First-principles data

tetragonal Ni₂ZrSi₂ in I4/mmm, tetragonal / DFT (r2SCAN) / atomic volume: 13.6 Å^3/atom; vs observed: volume 13.61 Å³/atom (diffraction)